Simulation summary

PBE predicts that AgLaOSe [P3m1, #156] (using the LaAgOTe cell parameters) (remark: without LO-TO splitting) has a highest optical phonon frequency at Γ of 268 1/cm.
PET-OMat-S (machine-learned potential) predicts that Pd₉Fe [P6̄m2, #187] has an enthalpy of formation of -0.01 eV atom⁻¹.
PBE+D3 predicts that rock-salt NaF [Fm-3m] has a V/N of 12.7 Å³ per atom. In experiments on it, the volume is 12.44 Å³/atom (303 K, diffraction).
rigid-ion Morse (force field) predicts that SnSi₂O₆ [C222, #21] (under 3 GPa pressure) has a V/N of 16.3 Å³ per atom.
PBEsol predicts that GaAl2N3 [Cm] (+0.75% biaxial strain in the (010) plane) has a hole effective mass (harmonic mean over directions) of 0.661 m_0, an elastic strain energy of 1.435 meV per atom and a ⟨σ_∥⟩ (tension positive) of 2.970 GPa.
PET-OMat-S+D3(BJ) (machine-learned potential) gives GaSc₂YN₄ [I4̄m2, #119] (remark: without LO-TO splitting) a highest optical phonon frequency at Γ of 598 1/cm.
PBEsol gives Fe₅Y [P6/mmm, #191] a lattice parameter a of 4.898 Å, a lattice constant c of 3.879 Å, a mass per unit volume of 7.585 g/cc, an average distance from each atom to its closest neighbor of 2.471 Å, a shortest bond length from Fe to its first coordination sphere of 2.400 Å and a d_max from Fe to its first coordination shell of 2.449 Å. As measured, it has a = 4.87, c = 4.06 Å (diffraction).
PBEsol predicts that CaZn2 [Imma] (at 1 GPa) has a near-Fermi-level density of states (DOS, window half-width ≈ 0.2 eV) of 0.517 states/eV per atom and a melting point of 1024 K. In the lab, CaZn2 (Imma) at ambient pressure shows a melting point of 977 K.
PBE0@PBE gives MgSnO3 [R3c] (-2% uniaxial strain along [0001]) a theoretical direct gap E_g,dir of 4.852 eV.
PBE predicts that SnGaIn₁₀ [C2, #5] (biaxial ε_∥ = +2.4%, (001) plane) has a V/N of 27.2 Å³ per atom.
r2SCAN predicts that Mo₂W₂STe₇ [Pm, #6] (remark: doubtful: it includes the strain energy of another functional's geometry) has an enthalpy of formation of -0.26 eV atom⁻¹.
PBE+D3(BJ) gives ordered W₀.₅Mo₀.₅O₂ [P6̄m2, #187] (-1% axial strain in the [11̄00] direction) a V/N of 11.4 Å³ per atom.
PBEsol gives Pb2ZrSnO6 [I4/m] a mass per unit volume of 8.785 g/cc, an average distance from each atom to its closest neighbor of 2.175 Å, a lattice parameter a of 5.738 Å, a lattice constant c of 8.272 Å and a mean distance d_avg of the 8 nearest atoms from the Pb site of 2.749 Å.
PET-OMat-S (machine-learned potential) predicts that calcite-type FeCO₃ has a V/N of 10.2 Å³ per atom. Experimentally, it has a volume of 9.75 Å³/atom (diffraction).
LDA predicts that ordered GaSe₀.₇₅S₀.₂₅ [P3m1, #156] (biaxial ε_∥ = -4.5%, (0001) plane) has a theoretical direct gap E_g,dir of 1.887 eV.
PBEsol gives a free-standing 2D crystal of SnZrSe₄ (uniaxially strained by -0.5% along a shortest lattice vector) a vacuum work function of 5.82 eV.
optB88-vdW predicts that Cd2ZnS3 [I-4m2] (+3% biaxial strain in the (001) plane, other dimensions held) has a theoretical direct gap E_g,dir of 0.989 eV.
PBE+D3 gives alpha-Si₃N₄ (-3% biaxial strain parallel to (0001), zero out-of-plane strain) a theoretical direct gap E_g,dir of 5.031 eV. Experiment gives unstrained Si3N4 (P31c) an optical gap of 5.6 eV (powder, diffuse reflectance edge).
PBE predicts that AlAgCo [I4mm, #107] (+1.6% axial strain in the [001] direction) has a ⟨ε_⊥⟩ of -0.587 %.
rev-vdW-DF2 predicts that ZrI₄ [P2/c, #13] has a hole effective mass (harmonic mean over directions) of 0.612 m_0.
r2SCAN gives MoWTaSi₆ [Cm, #8] a near-Fermi-level density of states (DOS, window half-width ≈ 0.2 eV) of 0.240 states/eV per atom.
PBE gives MnScSi [P6̄2m, #189] (treated as non-magnetic) an energy relative to the FM-initialized state of 334.0 meV per Mn atom.
vdW-DF-cx gives TaZrSe₄ [P3̄m1, #164] (using the ZrPtSe₄ cell parameters) a near-Fermi-level density of states (DOS, window half-width ≈ 0.2 eV) of 0.506 states/eV per atom.
PBEsol gives AlCu₂LaO₄ [C2/m, #12] (under 2.5 GPa pressure) a m_e* of 0.53 m_0.
PBEsol predicts that WC-type TaN has a lattice parameter a of 2.923 Å, a lattice constant c of 2.871 Å, a mass per unit volume of 15.23 g/cc, an average distance from each atom to its closest neighbor of 2.216 Å, a shortest bond length from N to its first coordination sphere of 2.216 Å and a d_max from N to its first coordination shell of 2.216 Å. In the lab, it shows a = 2.94, c = 2.89 Å (single crystal, single-crystal XRD). In the lab, TaN (phase not stated) shows a density of 13.7 g/cm³ (bulk).
PW91 predicts that WHfN₂ [P6̄m2, #187] (biaxial ε_∥ = +2.4%, (0001) plane) has a near-Fermi-level density of states (DOS, window half-width ≈ 0.2 eV) of 0.393 states/eV per atom and an average band velocity magnitude at E_F of 2.969 10⁵ m/s.
PBE predicts that As [Pm3̄m, #221] has a mass per unit volume of 6.094 g/cc, an average distance from each atom to its closest neighbor of 2.733 Å, a lattice parameter a of 2.733 Å and a mean distance d_avg of the 6 nearest atoms from the As site of 2.733 Å. In experiments on As (gray, R-3m), the density is 5.78 g/cm³ (298 K).
PBE+D3(BJ) gives ScSbSe3 [R3m] a Hill shear modulus of 25.31 GPa, a VRH-averaged elastic modulus E of 62.84 GPa, a stiffness matrix element C11 of 90.86 GPa, a stiffness matrix element C12 of 26.52 GPa and a stiffness matrix element C13 of 20.13 GPa.
PBEsol predicts that a free-standing 2D crystal of ordered As₂Se₁.₅S₁.₅ (uniaxially strained by +2% along a shortest lattice vector) has an in-plane transverse strain of -0.464 %.
LDA predicts that 2H-CuInO2 [P63/mmc] has a V/N of 13.3 Å³ per atom. In the lab, CuInO2 (R-3m) shows a volume of 13.60 Å³/atom (diffraction).
HSE06@PBE predicts that ordered In₀.₆₂₅Al₀.₃₇₅N [P1, #1] (remark: doubtful: the cells may differ in a second way, such as a distortion that only some of them made, so their differences needn't come from the stated change) has a theoretical bandgap energy of 1.84 eV.
rigid-ion Morse (force field) predicts that ordered Si₀.₂₅Ge₀.₇₅O₂ [Immm, #71] (biaxial ε_∥ = -3%, (001) plane) has an elastic strain energy of 37.19 meV per atom and a ⟨σ_∥⟩ (tension positive) of -22.94 GPa.